{"formula": "spinel Ni₃S₄", "xc": "PBE", "remark": "doubtful: it includes the strain energy of another functional's geometry", "formation enthalpy [eV per atom]": -0.4, "experimental value": "formation enthalpy -301.2 kJ/mol (298 K)"}
{"formula": "Mn₃Co₃GaGe", "sg": "P4mm", "case": "uniaxially strained by -2% along [001]", "xc": "PBEsol", "strain averaged over the two transverse directions [%]": 0.856}
{"formula": "HfSe3", "case": "sheet", "xc": "PBEsol", "electron affinity (EA) [eV]": 5.0}
{"formula": "Cd₅S₂Se₂Te", "sg": "I4̄m2", "xc": "PBE+D3(BJ)", "m_h* (harmonic average over directions) [m0]": 0.186}
{"formula": "Mg₂CdZnO₄", "sg": "P4mm", "xc": "PBE", "ε_s": 25}
{"formula": "ReFePdNi5", "sg": "P4/mmm", "xc": "PBEsol", "DOS near E_F (about ±0.2 eV) [states/eV per atom]": 1.340, "degree of spin polarisation around E_F [%]": -33.32, "largest on-site spin moment [μ_B]": 2.973}
{"formula": "rutile TiO2", "sg": "P42/mnm", "case": "+1% uniaxial strain along [001]", "xc": "GFN1-xTB (tight binding)", "theoretical minimum direct band gap [eV]": 1.471, "experimental value": "unstrained TiO2 (rutile, P42/mnm): smallest direct gap 3.2 eV"}
{"formula": "In2AlAsSb2", "sg": "F222", "xc": "PBEsol", "largest Al–ligand distance in the first coordination shell [Å]": 3.080}
{"formula": "InNbP₂I₂", "sg": "P2/m", "xc": "LDA", "remark": "doubtful: it includes the strain energy of another functional's geometry", "formation enthalpy [eV per atom]": -0.3}
{"formula": "MnCl₂", "sg": "P3̄m1", "xc": "rev-vdW-DF2", "remark": "not the ground state", "lowest Γ-point phonon frequency excluding acoustic modes (imaginary reported as negative) [1/cm]": 138.8}
{"formula": "AgCuCl₂", "sg": "P3m1", "case": "under 6 GPa", "xc": "PBEsol", "theoretical minimum direct band gap [eV]": 0.446}
{"formula": "BaCoPdAs₂", "sg": "I4̄m2", "xc": "PBEsol", "remark": "not the ground state; doubtful", "largest on-site spin moment [μ_B]": 1.100}
{"formula": "sphalerite-type CdSe", "case": "(111) in-plane biaxial strain of +1.5%", "xc": "PBE+D3(BJ)", "E_strain [meV atom⁻¹]": 3.139, "direction-averaged in-plane stress σ_ip (positive for tension) [GPa]": 1.184}
{"formula": "AlCu", "sg": "P4/mmm", "xc": "PBE+D3", "DOS near E_F (about ±0.2 eV) [states/eV per atom]": 0.323, "average band velocity magnitude at E_F [10⁵ m/s]": 8.846}
{"formula": "W4STe7", "sg": "Pm", "xc": "GLLB-SC", "average electron effective mass [m0]": 0.54}
{"formula": "VTe₂", "case": "2D sheet, +2.25% in-plane uniaxial strain perpendicular to the shortest lattice vector", "xc": "PBE", "E_vac − E_F [eV]": 4.6}
{"formula": "Sn₂SSe₃", "sg": "C2/m", "xc": "PBEsol+D3", "remark": "doubtful: it includes the strain energy of another functional's geometry", "formation enthalpy [eV per atom]": -0.4}
{"formula": "Co2Cu3Al2", "sg": "R3m", "case": "+0.5% biaxial strain in the (0001) plane", "xc": "PBEsol", "strain perpendicular to the (0001) plane [%]": -0.293}
{"formula": "MgZnGaAl3O8", "sg": "R3m", "case": "-1.6% biaxial strain in the (0001) plane", "xc": "PBEsol", "remark": "doubtful", "m_h* (harmonic average over directions) [m0]": 1.145}
{"formula": "HfCoNiSi2", "sg": "Cccm", "xc": "r2SCAN", "remark": "doubtful: it includes the strain energy of another functional's geometry", "formation enthalpy [eV per atom]": -0.7}
{"formula": "wurtzite GaN", "sg": "P63mc", "case": "+1% biaxial strain in the (0001) plane", "xc": "PET-MAD-S 1.6+D3(BJ) (machine-learned potential)", "E_strain [meV atom⁻¹]": 2.993, "direction-averaged in-plane stress σ_ip (positive for tension) [GPa]": 4.206}
{"formula": "TiSiC2", "sg": "P3m1", "case": "P3m1 order with 12% unlike pairs", "xc": "PBEsol", "formation enthalpy [eV per atom]": -0.1}
{"formula": "MoTe₂", "case": "2D sheet", "xc": "RPBE", "IP [eV]": 4.8}
{"formula": "MnPtNi₂", "sg": "Pmmm", "case": "uniaxially strained by -1% along [001]", "xc": "PBE", "largest Mn–ligand distance in the first coordination shell [Å]": 2.697, "strain averaged over the two transverse directions [%]": 0.319}
{"formula": "HfVTaN₃", "sg": "P3m1", "xc": "LDA", "DOS near E_F (about ±0.2 eV) [states/eV per atom]": 0.555}
{"formula": "IrPt₃", "sg": "P4/mmm", "xc": "rev-vdW-DF2", "cell volume per atom [A^3/atom]": 15}
{"formula": "LaLuSc₂O₆", "sg": "P3̄m1", "case": "(0001) in-plane biaxial strain of +1%", "xc": "HSE06", "theoretical bandgap [eV]": 4.8}
{"formula": "Al₂SbAs", "sg": "P4̄m2", "case": "ordered variant in P222", "xc": "PBEsol", "relative energy E_rel (reference: P4̄m2 ordering) [meV atom⁻¹]": 0.000}
{"formula": "AlN", "sg": "F-43m", "xc": "PBE+D3(BJ)+SOC", "theoretical minimum direct band gap [eV]": 4.000, "experimental value": "AlN (F-43m): smallest direct gap 5.93 eV (film, spectroscopic ellipsometry)"}
{"formula": "orthorhombic NiGe", "xc": "PBEsol", "cell volume per atom [A^3/atom]": 13, "experimental value": "volume 13.40 Å³/atom (diffraction)"}
{"formula": "Cu2CdTiS4", "sg": "I-42m", "case": "-1.5% biaxial strain in the (110) plane", "xc": "PBEsol", "cell volume per atom [A^3/atom]": 19}
{"formula": "ZnSnS₂", "sg": "P6̄m2", "case": "with the lattice vectors of CdSnS₂", "xc": "rev-vdW-DF2", "avg. NN distance r_NN [Å]": 2.547, "average distance from the Zn site to its 3 nearest neighbors [Å]": 2.388}